Crystal; Symmetry; Functional; Volume [Å³/atom]; expt.
LiBaMg2MnO4(PO4)2; P-3; r2SCAN+rVV10; 12.0; -
NaTe2; I4/mcm; DFT (r2SCAN); 31.3; -
LaYCoAlO6; P21; DFT (r2SCAN); 10.6; -
KRu4Ga2Al3; P4/nmm; r2SCAN+rVV10; 19.0; -
CsTi50; I4/m; DFT (PBEsol); 17.0; -
KBa8Cu8P8; R3m; r2SCAN+rVV10; 24.6; -
K2Cr4O13 (potassium tetrachromate); P2_1/c; DFT (r2SCAN); 15.8; K2Cr4O13 (Pc): volume 16.19 Å³/atom (diffraction)
Ba2Os2Cu4As3P2; I4/mmm; DFT (r2SCAN); 19.3; -